First-principles data

PBEsol+SOC run on ordered BeGeP1.5Sb0.5 (C2, no. 5) finished: volume = 18.9 Å³/atom
r²SCAN run on V2ZrB2 (I4/mmm, no. 139) finished: volume = 11.6 Å³/atom
r²SCAN run on CaMg2La (Immm) finished: volume = 31.5 Å³/atom
HSE06 run on Ni2SrSi2N (I4/mmm, no. 139), +3% uniaxial strain along [100] finished: volume = 14.5 Å³/atom
PET-OMAD-S (machine-learned potential) run on Hg3SnSeTe3 (R3m, no. 160) finished: volume = 26.7 Å³/atom
revTPSS run on VW (P4/nmm) finished: volume = 14.4 Å³/atom
PBEsol run on tetragonal barium dioxide finished: volume = 16.0 Å³/atom [experimental value: volume 16.33 Å³/atom (diffraction)]
r2SCAN+D3(BJ) run on AlLuSc2O6 (R-3, no. 148) finished: volume = 11.4 Å³/atom
PBEsol run on Zn2Cd4SeTe5 (P3m1), +1.5% biaxial strain in the (0001) plane finished: volume = 31.6 Å³/atom
MS-B86bl run on V3HfP2 (I4mm, no. 107), -0.75% biaxial strain in the (110) plane finished: volume = 13.8 Å³/atom
r²SCAN run on Föppl-structure dilithium peroxide, -0.8% biaxial strain in the (0001) plane finished: volume = 7.8 Å³/atom [experimental value: unstrained LiO (P63/mmc): volume 8.37 Å³/atom (diffraction)]
PET-OMAD-S (machine-learned potential) run on PtNi3Si8 (Pm-3m, no. 221) finished: volume = 13.8 Å³/atom